α-silver aluminate, -0.75% strain applied along the [11-20] axis by SevenNet-l3i5 (machine-learned potential) → E(ε) − E(0) 0.494 meV per atom, axial stress under uniaxial loading (tensile positive) -1.865 GPa
Li2MnO6Te in R3, #146, spin spiral, turn angle 120° by PBEsol → net spin moment 0.00 Bohr magnetons per atom
Sn6GeSi5 in P3m1, +1.5% biaxial strain in the (11-20) plane, other dimensions held by PBEsol → E(ε) − E(0) 4.241 meV per atom, mean in-plane stress (negative in compression) 1.903 GPa
Pd2RuSi5Ti in P3m1, #156 by r2SCAN → formation energy -0.34 eV/atom
C28H16N2 in C2/c, #15, at 1.5 GPa by LDA → volume 8.6 Å³ per atom [expt.: C28H16N2 (C2/c) at ambient pressure: volume 10.38 Å³/atom (190 K, diffraction)]
Ti3HfC4 in Cmmm by PET-OMat-S (machine-learned potential) → volume 10.8 Å³ per atom
mitrofanovite Pt3Te4 by OFR2 (remark: doubtful: it includes the strain energy of another functional's geometry) → formation energy -0.41 eV/atom
TaW7 in Cmmm by HSE06 → calculated E_gap 0.00 eV
Sr3NiO4 in Pm-3m, on the lattice of Sr3PbO4 by LC-ωPBE → net spin moment 0.25 Bohr magnetons per atom
Br6MgSr2 in C2/m, #12 by HSE06+BSE → BSE refractive index at 589 nm 2.095
CCdClKO3 in P-6m2, #187 by LDA → electron effective mass 0.33 m_0
AsN5Sc6 in P31m, #157, (0001) plane strained biaxially by -0.5% by HSE06 → calculated smallest valence-to-conduction band gap at the same k-point 2.753 eV, E(ε) − E(0) 0.355 meV per atom, mean in-plane stress (negative in compression) -0.751 GPa